formula; space group; functional; remark; calculated band gap [eV]; observed
AgCu₂TaTe₄; P4̄2m; HSE06 with spin-orbit coupling; -; 1.59; -
CsAuSn₁₄Te₁₄; I4/m; r2SCAN+rVV10; -; 0.00; -
MgCdTe₂; I4̄2d; hybrid DFT (HSE06); -; 2.39; -
Sr₇PbS₈; Fm3̄m; r2SCAN+rVV10; -; 2.80; -
LiTlHgZnS4; I-4; G0W0 with spin-orbit coupling; -; 1.90; -
V₂O₅; C2/m; DD-RSH-CAM; -; 4.43; V2O5 (Pmmn): band gap = 2.1 eV
Zn₁₀Ti₁₉O₄₈; C2; hybrid DFT (HSE06); -; 4.16; -
AgCu2PS4; Pmn21; DFT (r2SCAN); -; 1.52; -
InAlN₂; Pna2₁; r2SCAN+rVV10; -; 2.04; Al0.5In0.5N (alloy, wurtzite, P63mc): optical gap = 2.56 eV (film, sputtered on sapphire, degenerate n-type 10^20-10^21 cm-3, Burstein-Moss shifted)
TiNi₈Zn₃; Pmma; DFT (r2SCAN); -; 0.00; -
NaBe₂AlO₄; R3̄m; DD-RSH-CAM; -; 9.70; -
GeSeS; P2₁/c; DD-RSH-CAM with spin-orbit coupling; -; 3.38; -
Pd₆AsS; Pmc2₁; hybrid DFT (HSE06); -; 0.00; -
SrCuAl3; I4mm; DFT (r2SCAN); -; 0.00; -
anticotunnite Li₂O; -; hybrid DFT (HSE06); -; 7.49; Li2O (Fm-3m): band gap = 8.0 eV (single crystal)
Sc₆HfSe₈; Fm3̄m; DFT (r2SCAN); -; 0.00; -
CuSiB₆; Cmce; DFT (r2SCAN); -; 0.99; -
Mg₂As₂O₇; P2₁/c; hybrid DFT (HSE06); -; 4.95; -
Tl₂MgO₄; P4₁22; hybrid DFT (HSE06); -; 1.10; -
Co₄SiP₃; Pm; hybrid DFT (HSE06); -; 0.00; -
Ca₃Te₂Se; P6₃/mmc; hybrid DFT (HSE06); -; 2.43; -
In₂Ta₄N₃; P6̄m2; HSEsol; -; 0.00; -
Dy2Ge2O7; Fd-3m; hybrid DFT (HSE06); 4f levels left out; 5.11; -
Ir9(NH3)2(AsS)9; P21; rev-vdW-DF2; -; 0.83; -
ZnAl₂GeAs₄; I4̄2m; DD-r2SCANH with spin-orbit coupling; -; 1.55; -
Sr₄La₂Bi₂Zn₃NiTa₄O₂₄; P1̄; DFT (r2SCAN); -; 3.07; -
Mo₂₀FeSi₄₂; Immm; hybrid DFT (HSE06); -; 0.00; -
NaMn₃O₇; R3̄; DFT (r2SCAN); -; 0.07; -
NaInO₂; R3̄m; DD-r2SCANH with spin-orbit coupling; -; 5.00; band gap = 3.85 eV (powder, diffuse reflectance)
Ca₂₃YPaW₇O₄₈; P1̄; r2SCANh; -; 3.93; -
Ti₃V₅Co₈Cu₃Si₈; Pmm2; DFT (r2SCAN); -; 0.37; -
CdI2-type HfS₂; -; hybrid DFT (HSE06); -; 1.94; band gap = 1.9 eV